[a Pourbaix diagram (r2SCAN, with tabulated energies of ions and oxides)] ordered LiIn0.5Al0.5 (space group Pmma), pH: 7: driving force to decompose in water at pH 7 and 0 V = 2.53 eV per atom, share of its atoms other than O and H that dissolve or leave as gas at pH 7 and 0 V = 50 %, volume of the solids with oxygen that it turns into at pH 7 and 0 V, over its own = 1.6
[a Pourbaix diagram (r2SCAN+rVV10, with tabulated energies of ions and oxides)] K2In2BiSb (space group P4/nmm), pH: 7: driving force to decompose in water at pH 7 and 0 V = 0.81 eV per atom, share of its atoms other than O and H that dissolve or leave as gas at pH 7 and 0 V = 33 %, volume of the solids with oxygen that it turns into at pH 7 and 0 V, over its own = 0.6